{"formula": "VMg5O6", "sg": "C2/m", "case": "(010) face, film 13.4 angstroms in thickness", "xc": "PBEsol", "largest atomic spin magnetic moment [μB]": 2.272}
{"formula": "GdLiO2", "sg": "Pnma", "case": "(001) face, film 7.9 angstroms in thickness", "xc": "HSEsol", "largest atomic spin magnetic moment [μB]": 6.858}
{"formula": "Rb2ReBr6", "sg": "Fm-3m", "xc": "r2SCAN", "remark": "not the ground state", "largest atomic spin magnetic moment [μB]": 2.203}
{"formula": "Cu4O3", "sg": "I4_1/amd", "case": "Cr at the Cu position (CrCu) (2-fold site), on 1 of 16 sublattice sites", "xc": "HISS", "remark": "doubtful: differences from other cells or methods may come from unequal k-meshes, smearings or other settings", "largest atomic spin magnetic moment [μB]": 3.475}
{"formula": "Ba2BiTaO6", "sg": "C2/m", "case": "Nb substituting for Bi, 1 in 4", "xc": "r2SCAN", "remark": "doubtful", "largest atomic spin magnetic moment [μB]": 1.012}
{"formula": "CoSb2O3Br2", "case": "atomically thin sheet", "xc": "r2SCAN+rVV10", "remark": "not the ground state", "largest atomic spin magnetic moment [μB]": 2.541}
{"formula": "SrH4N2", "sg": "Fddd", "case": "Rb substituting for Sr, 1 in 4", "xc": "r2SCAN", "largest atomic spin magnetic moment [μB]": 0.120}
{"formula": "wolframite-type MoMgO4", "sg": "P2/c", "case": "Hf at the Mg position (HfMg), on 1 of 4 sublattice sites", "xc": "r2SCAN", "remark": "doubtful", "largest atomic spin magnetic moment [μB]": 0.519}
{"formula": "wolframite-type MoNiO4", "xc": "optB86b-vdW+U", "remark": "not the ground state", "largest atomic spin magnetic moment [μB]": 1.754, "observed": "MoNiO4 (C2/m): ordered moment 1.45 μB (for Ni, 1.5 K, neutron powder diffraction)"}
{"formula": "double perovskite MnCoY2O6", "xc": "r2SCAN+rVV10", "largest atomic spin magnetic moment [μB]": 2.761}
{"formula": "V2CaO5", "sg": "Pmmn", "xc": "r2SCAN", "remark": "not the ground state", "largest atomic spin magnetic moment [μB]": 0.780}
{"formula": "RuCs2Cl6", "sg": "Fm-3m", "case": "(110) face, film 14.3 angstroms in thickness", "xc": "HISS", "largest atomic spin magnetic moment [μB]": 1.648}
{"formula": "Ba2DyNbO6", "sg": "Fm-3m", "xc": "AM05+U+SOC", "largest atomic spin magnetic moment [μB]": 4.853, "largest absolute orbital contribution to an atom's magnetic moment [μB]": 2.863}
{"formula": "KZnB3O6", "sg": "P-1", "case": "Bi substituting for Zn, 1 in 4", "xc": "DD-RSH-CAM", "remark": "doubtful: differences from other cells or methods may come from unequal k-meshes, smearings or other settings", "largest atomic spin magnetic moment [μB]": 0.465}
{"formula": "Co3CdN", "sg": "Pm-3m", "xc": "HSE06", "remark": "doubtful: the cells may be in different spin or electronic states, so their differences needn't come from the stated change", "largest atomic spin magnetic moment [μB]": 1.454}
{"formula": "PtFeCa3SrO8", "sg": "Amm2", "xc": "HSE06", "largest atomic spin magnetic moment [μB]": 3.564}
{"formula": "TaBi3O7", "sg": "C222_1", "case": "Mo at the Ta position (MoTa), on 1 of 4 sublattice sites", "xc": "RS-DDH", "remark": "doubtful: differences from other cells or methods may come from unequal k-meshes, smearings or other settings", "largest atomic spin magnetic moment [μB]": 0.538}
{"formula": "SrVO3", "sg": "P21/m", "xc": "r2SCAN", "largest atomic spin magnetic moment [μB]": 0.808}
{"formula": "Ta2MnF12", "sg": "P-1", "xc": "r2SCAN+rVV10", "largest atomic spin magnetic moment [μB]": 4.424}
{"formula": "cryolite-type FeNa3F6", "xc": "LDA+U", "largest atomic spin magnetic moment [μB]": 4.230}
{"formula": "BeRbCl3", "sg": "C2/m", "case": "neutral H at an interstitial site (H_i), 30 atoms/cell", "xc": "v2-sregTM", "remark": "doubtful: differences from other cells or methods may come from unequal k-meshes, smearings or other settings", "largest atomic spin magnetic moment [μB]": 0.351}
{"formula": "Na2UO4", "sg": "Pbam", "case": "N substituting for O (5-fold site), 12.5% N", "xc": "r2SCAN", "largest atomic spin magnetic moment [μB]": 0.432}
{"formula": "M'-TaLuO4", "case": "Hf at the Lu position (HfLu), on 1 of 4 sublattice sites", "xc": "DD-r2SCANH", "remark": "doubtful: differences from other cells or methods may come from unequal k-meshes, smearings or other settings", "largest atomic spin magnetic moment [μB]": 0.452}
{"formula": "CrBr2", "sg": "P4_2/mnm", "case": "(001) face, film 7.5 angstroms in thickness", "xc": "vdW-DF2", "largest atomic spin magnetic moment [μB]": 3.815}
{"formula": "RhCs2F4Cl2", "sg": "I4/mmm", "case": "(100) face, film 10.4 angstroms in thickness", "xc": "PBEsol", "largest atomic spin magnetic moment [μB]": 0.626}
{"formula": "Ti2V2O7", "sg": "P-1", "case": "(010) face, film 15.0 angstroms in thickness", "xc": "r2SCAN", "largest atomic spin magnetic moment [μB]": 1.610}
{"formula": "In4IrSc5", "sg": "P4/mmm", "case": "(110) face, film 6.7 angstroms in thickness", "xc": "HSE06", "remark": "doubtful: a missing or small moment may come from starting with too little spin, or none", "largest atomic spin magnetic moment [μB]": 0.145}
{"formula": "AgBC4N4", "sg": "P-43m", "case": "Lu at the Ag position (LuAg), on 1 of 4 sublattice sites", "xc": "PBEsol", "remark": "doubtful: differences from other cells or methods may come from unequal k-meshes, smearings or other settings", "largest atomic spin magnetic moment [μB]": 0.158}
{"formula": "YNaPO4F", "sg": "C2/m", "case": "Hf at the Y position (HfY), on 1 of 4 sublattice sites", "xc": "DD-RSH-CAM", "remark": "doubtful: differences from other cells or methods may come from unequal k-meshes, smearings or other settings", "largest atomic spin magnetic moment [μB]": 0.523}
{"formula": "CrLiSe2", "case": "film with its surfaces parallel to the (11-20) planes, ~7 Å thick ({110} of the parent cubic lattice), outermost Li replaced by Cu", "xc": "HSE06", "largest atomic spin magnetic moment [μB]": 3.187}
{"formula": "RhRaF6", "sg": "R-3m", "xc": "r2SCAN", "largest atomic spin magnetic moment [μB]": 0.608}
{"formula": "BaCuCrTe3", "sg": "P21/m", "case": "(010) surface, 6.3 Å film", "xc": "PBEsol", "largest atomic spin magnetic moment [μB]": 3.212}